compound; symmetry; case; measured; method; result
PtAuAl4; No. 123; cadmium atom occupying an aluminum lattice site (Cd_Al), 1 in 16; -; DFT-r2SCAN; "lattice parameter along the a axis 4.225 Å; c-axis lattice parameter 6.022 Å; average nearest-neighbor distance at the 10-coordinate dopant site 2.887 Å; relative change in volume per atom 1.699 %"
BaTi2Nb2O6; P4/mmm; -; -; DFT-r2SCAN; "lattice parameter along the a axis 4.106 Å; c-axis lattice parameter 8.194 Å"
MoN; No. 156; lead atom occupying a molybdenum lattice site (Pb_Mo), 1 in 18; -; DFT-r2SCAN; "lattice parameter along the a axis 2.887 Å; c-axis lattice parameter 2.899 Å; average nearest-neighbor distance at the 6-coordinate dopant site 2.431 Å; relative change in volume per atom 3.825 %"
zinc blende InN; -; tellurium atom occupying an indium lattice site (Te_In), 1 in 16; -; DFT-r2SCAN; "lattice parameter along the a axis 5.027 Å; average nearest-neighbor distance at the 4-coordinate dopant site 2.213 Å; relative change in volume per atom 1.638 %"
lacunar spinel V4GaSe8; F-43m; -; a = 10.135 Å (diffraction); DFT-PBEsol; lattice parameter along the a axis 10.05 Å
AmI2; No. 14; bromine atom occupying an iodine lattice site (Br_I) (3-fold site), 1 in 16; -; DFT-PBEsol; "lattice parameter along the a axis 7.236 Å; cell length b 8.019 Å; c-axis lattice parameter 7.684 Å; average nearest-neighbor distance at the 3-coordinate dopant site 3.040 Å; relative change in volume per atom -0.602 %"
Cd4SSeTe2; Amm2; Br substituting for Se, 1 in 4; -; DFT-r2SCAN; "lattice parameter along the a axis 4.494 Å; cell length b 8.982 Å; c-axis lattice parameter 12.51 Å; average nearest-neighbor distance at the 4-coordinate dopant site 2.948 Å; relative change in volume per atom 1.929 %"
CsLaIn2Br6; R3; -; -; DFT-PBEsol; "lattice parameter along the a axis 8.178 Å; c-axis lattice parameter 21.23 Å"
GeSe2; No. 43; tungsten atom occupying a germanium lattice site (W_Ge) (site 1 of 2), 1 in 12; -; DFT-r2SCAN; "lattice parameter along the a axis 12.42 Å; cell length b 24.00 Å; average nearest-neighbor distance at the 4-coordinate dopant site 2.372 Å; relative change in volume per atom 0.708 %"
LiLa2O3H; No. 71; -; a = 3.572, b = 3.764, c = 12.979 Å (on the paper's own axes); DFT-r2SCAN; "lattice parameter along the a axis 3.570 Å; cell length b 3.770 Å; c-axis lattice parameter 12.90 Å"
MgTi2Ir2Co2Al; No. 115; cadmium atom occupying an aluminum lattice site (Cd_Al), 1 in 4; -; DFT-r2SCAN; "lattice parameter along the a axis 4.286 Å; c-axis lattice parameter 6.043 Å; average nearest-neighbor distance at the 8-coordinate dopant site 2.683 Å; relative change in volume per atom 1.331 %"
Zr6RhBi2; P-62m; Ag substituting for Bi, 1 in 6; -; DFT-r2SCAN; "lattice parameter along the a axis 8.014 Å; c-axis lattice parameter 3.619 Å; average nearest-neighbor distance at the 9-coordinate dopant site 3.034 Å; relative change in volume per atom -0.894 %"
CaCoGa4; No. 63; germanium atom occupying a gallium lattice site (Ge_Ga) (4-fold site), 6.25% Ge; -; DFT-r2SCAN; "lattice parameter along the a axis 4.059 Å; cell length b 15.58 Å; c-axis lattice parameter 6.478 Å; average nearest-neighbor distance at the 4-coordinate dopant site 2.434 Å; relative change in volume per atom -0.213 %"
Cd4ZnS5; No. 8; gallium atom occupying a cadmium lattice site (Ga_Cd) (site 4 of 4), 1 in 12; -; DFT-r2SCAN; "lattice parameter along the a axis 7.055 Å; cell length b 4.076 Å; c-axis lattice parameter 16.91 Å; average nearest-neighbor distance at the 4-coordinate dopant site 2.333 Å; relative change in volume per atom -0.424 %"
V2FeGa; No. 40; -; -; DFT-r2SCAN; "lattice parameter along the a axis 4.574 Å; cell length b 6.602 Å; c-axis lattice parameter 6.540 Å"
LiNO3; No. 15; chlorine atom occupying an oxygen lattice site (Cl_O), 1 in 18; -; DFT-r2SCAN; "lattice parameter along the a axis 8.197 Å; cell length b 4.857 Å; c-axis lattice parameter 5.793 Å; mean shortest interatomic distance from the doping site 2.177 Å; relative change in volume per atom 9.936 %"